Simulation summary

| crystal | theory | cell volume per atom [A^3/atom] | experimental value |
|---|---|---|---|
| wurtzite gallium(III) nitride | PBEsol | 11.5 | volume 11.52 Å³/atom (diffraction) |